Ag2ZnSiO4 in P21 by r²SCAN -> volume 13.1 A^3/atom; vs observed: Ag2ZnSiO4 (Pc): volume 12.98 Å³/atom (diffraction)
Pr2BC2(211) in I4/mmm by r²SCAN -> E_vac − E_F 2.36 eV